Calculated properties

At the r2SCAN+U level, GaFeBi<sub>2</sub>O<sub>6</sub> (space group P1) shows a bulk modulus of 82 GPa.
At the r2SCAN+U level, brannerite-type magnesium metavanadate shows a bulk modulus of 61 GPa.
According to r2SCAN+rVV10, ScZr5CuTe2 (space group Amm2) has a bulk modulus of 112 GPa.
Experimentally, Dy2O3 (Ia-3) has a bulk modulus of 150.6 GPa (polycrystal, sonic resonance). According to r2SCAN, A-type dysprosia has a bulk modulus of 158 GPa.
According to r2SCAN, LiGeAsO<sub>5</sub> (space group C2/m) has a bulk modulus of 74 GPa.
At the r2SCAN level, Ni<sub>3</sub>BaO<sub>6</sub> (space group C2/m) shows a bulk modulus of 110 GPa.
At the r2SCAN level, HfNiGe<sub>2</sub>O<sub>7</sub> (space group P1) shows a bulk modulus of 109 GPa.
At the r2SCAN+rVV10 level, LiSb<sub>3</sub>Te<sub>2</sub> (space group P-3m1) shows a bulk modulus of 42 GPa.
At the r2SCAN+rVV10 level, Al<sub>3</sub>GaIn<sub>4</sub>Te<sub>8</sub>I<sub>4</sub>Br<sub>4</sub> (space group P3m1) shows a bulk modulus of 20 GPa.
At the r2SCAN+rVV10 level, In<sub>2</sub>KCsSb<sub>8</sub> (space group Pmn2<sub>1</sub>) shows a bulk modulus of 24 GPa.
At the r2SCAN+rVV10 level, TlK<sub>2</sub>Sb (space group Fm-3m) shows a bulk modulus of 21 GPa.
According to r2SCAN+U, VIn<sub>3</sub>O<sub>4</sub> (space group P6<sub>3</sub>) has a bulk modulus of 13 GPa.
According to r2SCAN+U, Ni4CoGeO8 (space group F-43m) has a bulk modulus of 203 GPa.
At the r2SCAN level, Ba2OsO6 (space group Fm-3m) shows a bulk modulus of 64 GPa.
At the r2SCAN level, Hf<sub>2</sub>Ba<sub>2</sub>Ge<sub>3</sub>O<sub>12</sub> (space group P2<sub>1</sub>2<sub>1</sub>2<sub>1</sub>) shows a bulk modulus of 69 GPa.
At the r2SCAN+U level, Cu2FeO2(BO3) (space group P21/c) shows a bulk modulus of 148 GPa.
According to r2SCAN, IrMo<sub>2</sub>B<sub>2</sub> (space group Pnnm) has a bulk modulus of 326 GPa.
Experimentally, NiWO4 (monoclinic wolframite, P2/c) has a bulk modulus of 137 GPa (powder, high-pressure synchrotron XRD). According to r2SCAN+U, NiWO<sub>4</sub> (nickel tungstate) (space group P-1) has a bulk modulus of 138 GPa.
According to PBEsol, Au<sub>3</sub>Ti (space group I4/mmm) has a bulk modulus of 176 GPa.
At the r2SCAN+rVV10 level, CuSi2BS6 (space group I-42d) shows a bulk modulus of 64 GPa.
According to r2SCAN+rVV10, B2 CuSc (space group Pm-3m) has a bulk modulus of 99 GPa.
At the PBEsol level, ZnRh<sub>2</sub>Th (space group P4/mmm) shows a bulk modulus of 158 GPa.
As measured, NiF2 (P42/mnm) has a bulk modulus of 120.7 GPa (adiabatic). According to r2SCAN+U, PdF2-type NiF2 (space group Pa-3) has a bulk modulus of 140 GPa.
At the r2SCAN+rVV10 level, C<sub>12</sub>H<sub>11</sub>BNF<sub>3</sub> (space group P1) shows a bulk modulus of 11 GPa.
According to r2SCAN, Au<sub>5</sub>Pd<sub>4</sub> (space group C2/m) has a bulk modulus of 168 GPa.
According to r2SCAN+U, Ca2Co11O22 (space group P-1) has a bulk modulus of 58 GPa.
According to r2SCAN+rVV10, Ga<sub>2</sub>BeGeN<sub>4</sub> (space group Pc) has a bulk modulus of 205 GPa.
At the r2SCAN+U level, W<sub>3</sub>Ca<sub>2</sub>O<sub>8</sub> (space group Cm) shows a bulk modulus of 147 GPa.
At the r2SCAN+rVV10 level, Li2Ge2S5 (space group Imm2) shows a bulk modulus of 35 GPa.
According to r2SCAN, RaSiO<sub>3</sub> (space group Pnma) has a bulk modulus of 54 GPa.
According to r2SCAN, GaRbCs<sub>2</sub>OS<sub>2</sub> (space group P2<sub>1</sub>/c) has a bulk modulus of 17 GPa.
According to r2SCAN+U+rVV10, VTaO<sub>5</sub> (space group Pnma) has a bulk modulus of 118 GPa.